formula & space group & case & functional & atomic volume [Å³/atom] & experiment \\
\hline
LuYO$_3$ & P3m1, #156 & +2% biaxial strain in the (0001) plane & PET-OMat-S (machine-learned potential) & 13.4 & - \\
magnesium sulfide & P6$_3$mc, #186 & - & PBEsol & 22.5 & MgS (Fm-3m): volume 17.61 Å³/atom (diffraction) \\
Ti$_3$Pt$_2$CuAl$_6$ & Imm2, #44 & - & TPSS & 15.0 & - \\
perovskite potassium magnesium hydride & - & +0.75% biaxial strain in the (001) plane & r²SCAN & 12.8 & unstrained KMgH3 (Pm-3m): volume 13.04 Å³/atom (diffraction) \\
Cd$_5$ZnSSe$_5$ & Pm, #6 & - & PBE & 28.0 & - \\
CsLiCoF$_4$ & P4/mmm, #123 & at 3 GPa & r²SCAN & 15.0 & - \\
spinel cadmium indate & Fd$\bar{3}$m, #227 & +0.8% biaxial strain in the (001) plane & SevenNet-l3i5 (machine-learned potential) & 14.6 & unstrained CdIn2O4 (Fd-3m): volume 13.75 Å³/atom (diffraction) \\
BaGa$_2$H$_2$ & P$\bar{3}$m1, #164 & - & PET-OMat-S (machine-learned potential) & 17.9 & volume 17.40 Å³/atom (diffraction) \\
BaFe$_2$PAs & I4mm, #107 & -3% biaxial strain in the (110) plane & PET-MAD-S 1.6 (machine-learned potential) & 17.9 & - \\
ordered GeSe$_{0.5}$Te$_{0.5}$ & Cm, #8 & Cm order with 50% unlike pairs & PET-OMat-S (machine-learned potential) & 26.2 & - \\
Sn$_3$PtS$_8$ & R$\bar{3}$m, #166 & - & PBE & 23.7 & - \\
calcium cyanamide & R$\bar{3}$m, #166 & - & optB88-vdW & 14.6 & volume 14.54 Å³/atom (diffraction) \\
BaMnPbAs & Imm2 & - & MACE-MPA-0 (machine-learned potential) & 29.2 & - \\
GeSSe & P2/m & - & r²SCAN+D3(BJ) & 21.4 & - \\
ordered W$_{0.8}$Mo$_{0.2}$ & R$\bar{3}$m, #166 & +1% biaxial strain in the (0001) plane & EAM (force field) & 16.1 & - \\
anatase HfO2 & I41/amd & -1% biaxial strain in the (001) plane & r²SCAN & 13.7 & unstrained HfO2 (P21/c): volume 11.53 Å³/atom (diffraction) \\